{"compound": "CdMgO6Sn2", "space_group": "R3", "system": "Tl incorporated on the Cd sublattice (Tl_Cd), substitution level 1/4", "method": "DFT (LDA)", "remark": "doubtful: it includes the strain energy of another functional's geometry", "substitution energy [eV]": 1.67}
{"compound": "Mg2PtSi", "space_group": "P63/mmc", "method": "DFT-PBE", "density of states within about 0.4 eV of the Fermi level [states/eV per atom]": 0.216}
{"compound": "cubic H3La", "method": "DFT-PBE", "remark": "doubtful: it includes the strain energy of another functional's geometry", "formation energy [eV per atom]": -0.49}
{"compound": "Cu4S4Ti", "space_group": "I-42m", "system": "(001)-oriented surface, film thickness 10.5 Å", "method": "DFT-PBEsol", "ionization energy [eV]": 5.63}
{"compound": "PdTe2", "space_group": "P-3m1", "method": "DFT-PBE", "density of states within about 0.2 eV of the Fermi level [states/eV per atom]": 0.494, "mean Fermi velocity [10⁵ m/s]": 6.361}
{"compound": "MnSe2", "space_group": "Pa-3", "measured": "MnSe2 (P-3m1): saturation moment per atom 1.3 μB (monolayer, film, approximate, MBE-grown on GaSe-seeded GaAs)", "method": "DFT-r2SCAN", "remark": "not the ground state", "magnetic moment [μB per atom]": 0.99}
{"compound": "ScCoSi", "space_group": "Pnma", "system": "(010) surface, 4.0 Å film", "method": "DFT-PBE", "surface energy [J/m²]": 1.92}
{"compound": "CrGeTe3", "system": "Al incorporated on the Ge sublattice (Al_Ge) in a sheet, substitution level 1/6", "method": "DFT-PBEsol", "remark": "doubtful: the moment doesn't fit the electron count, so bands are partly filled on this k-mesh", "net spin moment of the cell [μB]": 18, "largest spin moment on one atom [μB]": 2.790}
{"compound": "Hg2SeTe", "space_group": "R3m", "system": "(11-20) surface, 11.2 Å film", "method": "HSEsol", "electron affinity [eV]": 4.65}
{"compound": "NbS3SeW", "space_group": "C2/m", "system": "2D sheet, 1 monolayer", "method": "PBE+D3(BJ)", "mean distance to the nearest neighbour [Å]": 2.445, "height between the outermost atoms [Å]": 3.296, "lattice constant a [Å]": 3.270, "lattice constant b [Å]": 5.670}
{"compound": "chalcopyrite CuAlSe2", "space_group": "I-42d", "measured": "static permittivity 8.28 (in the basal plane, polarised infrared reflectivity)", "method": "DFT-PBE", "remark": "doubtful", "static dielectric constant": 10.3}
{"compound": "BiSbTe3", "system": "neutral Sb on the Te site (Sb_Te) (next to 4 Bi and 2 Sb) in a sheet, 20-site supercell, all Δμ = 0 relative to the elemental phases", "method": "DFT-PBEsol", "formation energy [eV]": 1.19}
{"compound": "HfN3Ti2", "space_group": "P2/m", "system": "C incorporated on the N sublattice (C_N) (site 2 of 4), 16.7% C-doped", "method": "WC", "density of states within about 0.4 eV of the Fermi level [states/eV per atom]": 0.393}
{"compound": "CuNiZn2", "space_group": "P4/mmm", "system": "(110)-oriented surface, film thickness 7.7 Å", "method": "DFT-PBEsol", "density of states within about 0.2 eV of the Fermi level [states/eV per atom]": 0.409}
{"compound": "AlAs4B2Ga", "space_group": "P-42m", "method": "DFT-PBEsol", "formation energy [eV per atom]": 0.00}
{"compound": "S2Se2SiSn", "space_group": "Pm", "system": "2D sheet, 2 monolayers", "method": "revPBE+D3(BJ)", "remark": "doubtful", "electron affinity [eV]": 5.27}
{"compound": "orthorhombic tridymite (O2Si)", "space_group": "C2221", "system": "(110)-oriented surface, film thickness 13.1 Å", "measured": "O2Si (phase not stated): mean surface energy 0.287 J/m² (surface free energy in vacuo)", "method": "DFT-PBEsol", "surface energy [J/m²]": 1.86}
{"compound": "N5NbTi4", "space_group": "Immm", "system": "(001)-oriented surface, film thickness 15.0 Å", "method": "DFT (LDA)", "density of states within about 0.2 eV of the Fermi level [states/eV per atom]": 0.419}
{"compound": "Ge7Si5", "space_group": "P3m1", "system": "neutral Ge vacancy (site 2 of 7), 48-atom cell, Ge-rich", "method": "WC", "remark": "doubtful: it includes the strain energy of another functional's geometry", "formation energy [eV]": 2.83}
{"compound": "LiPd", "system": "(11-20)-oriented slab, ~10 Å thick, outermost Li replaced by Cd", "method": "DFT-r2SCAN", "density of states within about 0.2 eV of the Fermi level [states/eV per atom]": 0.335}
{"compound": "NbSn2", "space_group": "Fddd", "system": "(010) surface, 4.9 Å film", "method": "PET-OMat-S (machine-learned potential)", "surface energy [J/m²]": 0.99}
{"compound": "NTa", "system": "(11-20)-oriented slab, film thickness ~7 Å", "method": "DFT (LDA)", "work function [eV]": 4.66}
{"compound": "CsF6Sb", "space_group": "R-3", "system": "(11-20)-oriented surface, film thickness 7.6 Å", "method": "DFT-PBE", "ionization energy [eV]": 9.46}
{"compound": "Na6SbBi", "space_group": "P-6m2", "system": "(11-20) surface, 10.7 Å film", "method": "DFT-PBEsol", "surface energy [J/m²]": 0.36}